Computed values

Task: estimate the PBEsol result for a (11-20) slab of HgCdSTe (R3m) (film 8.9 angstroms in thickness) (remark: doubtful: it includes the strain energy of another functional's geometry).
Answer: surface energy 0.23 J/m^2

Task: estimate the PBEsol result for As at the S position (As_{S}) in CdS (Imm2) (6.25% As doping, +0.75% biaxial strain in the (110) plane).
Answer: lattice parameter along the a axis 4.111 Å, unit-cell parameter b 4.155 Å, unit-cell parameter c 5.877 Å, ⟨dNN⟩ (dopant site, 4-fold coordination) 2.571 Å and ΔV/V (per-atom volumes) 0.383 %

Task: estimate the r2SCAN result for Rb2SbCl6 (Fm-3m).
Answer: mean atomic volume 29.6 Å3/atom
When Rb2SbCl6 (Fm-3m) is measured, the volume is 28.96 Å³/atom (293 K, diffraction).

Q: What does PBE give for NbMoCr2N2 (P4mm)?
A: The second-order elastic constant C33 is 509.0 GPa, the second-order elastic constant C44 is 104.5 GPa, the ν (Hill average) is 0.281, the polycrystalline longitudinal sound velocity is 7.764 km s⁻¹, the transverse wave speed cT in a polycrystalline solid is 4.287 km s⁻¹ and the elastic Debye temperature θD is 640.3 K.

Task: estimate the PBE+D3(BJ) result for a two-dimensional crystal of PdTa2S2Se4 (Cm) (N = 2 layers).
Answer: cleavage energy Ecl 0.55 J/m^2

Task: estimate the HSE06@PBE result for neutral antisite Ge on the Si sublattice (Ge_{Si}) in SnGeSi2O8 (C2/m) (supercell of 36 atoms).
Answer: calculated width of the largest electronic gap close to EF 4.412 eV and calculated HOMO-LUMO energy gap ΔEHL 4.412 eV

Task: estimate the PBE+D3 result for Al2PAs (P-4m2).
Answer: calculated band gap Eg 1.49 eV

Q: What does PET-OMAD-S (machine-learned potential) give for HfTi2N3 (I4/mmm)?
A: The B0 is 249 GPa.

Task: estimate the PBEsol result for a (11-20) slab of AlBP2 (P3m1) (film 7.0 angstroms in thickness).
Answer: calculated Eg (direct) 1.125 eV

Task: estimate the r2SCAN result for a (100) slab of In4GaTe5 (C2/m) (film 6.2 angstroms in thickness).
Answer: workfunction 4.15 eV

Task: estimate the LDA result for a (110) slab of tetragonal WSi2 (film 6.8 angstroms in thickness).
Answer: DOS near EF (about ±0.2 eV) 0.690 states/eV per atom

Task: estimate the r2SCAN result for Th4Al7Zn (Cmm2) (dopants close together).
Answer: DOS near EF (about ±0.4 eV) 0.770 states/eV per atom and pair binding energy (negative = bound) -0.002 eV

Q: What does PBEsol give for Zr4NbC3N2 (Imm2)?
A: The formation energy is -1.30 eV atom⁻¹.

Task: estimate the r2SCAN result for Ti2SnO6 (C222) (remark: doubtful).
Answer: directionally averaged hole effective mass (harmonic mean) 2.721 mₑ

Q: What does PBE give for the (11-20) surface of In2Ga2PAs3 (R3m) (10.2 Å film)?
A: The electron affinity χ is 4.11 eV.

Q: What does r2SCAN give for defect chalcopyrite ZnGa2S4 (I-4)?
A: The calculated width of the largest electronic gap close to EF is 2.929 eV and the calculated HOMO-LUMO energy gap ΔEHL is 2.929 eV.

Q: What does RPBE give for a (10-10) film of Nb2C (about 8 Å thick)?
A: The DOS near EF (about ±0.2 eV) is 0.858 states/eV per atom.

Q: What does PBEsol give for a (001) slab of NbH (I4/mmm) (film 9.8 angstroms in thickness)?
A: The calculated band gap Eg is 0.00 eV.

Q: What does PBEsol give for a (11-20) slab of In2GaAlP4 (P3m1) (film 10.1 angstroms in thickness)?
A: The electron affinity χ is 3.86 eV.

Task: estimate the PW91 result for AlGaS3 (R3c).
Answer: directionally averaged hole effective mass (harmonic mean) 0.635 mₑ

Task: estimate the r2SCAN result for a (100) slab of ZrO2 (P42/nmc) (film 5.4 angstroms in thickness).
Answer: surface energy 1.87 J/m^2
In the lab, ZrO2 (tetragonal, P42/nmc) shows a mean surface energy of 0.9 J/m² (nanostructure, surface enthalpy, nanocrystalline samples, area from XRD crystallite size, oxide melt solution calorimetry).

Q: What does PET-OMat-S (machine-learned potential) give for Ge at the Ga position (Ge_{Ga}) in ZnAlGaSe4 (I-4) (site fraction 1/5)?
A: The substitution energy E_sub is 1.38 eV.

Task: estimate the PET-OMat-S (machine-learned potential) result for YLuZn17 (R3m).
Answer: formation energy -0.22 eV atom⁻¹

Q: What does PBE give for a sheet of WReSe4 (P-1) (2 layers) (remark: doubtful: the cells may differ in a second way, such as a distortion that only some of them made, so their differences needn't come from the stated change)?
A: The DOS near EF (about ±0.2 eV) is 0.200 states/eV per atom.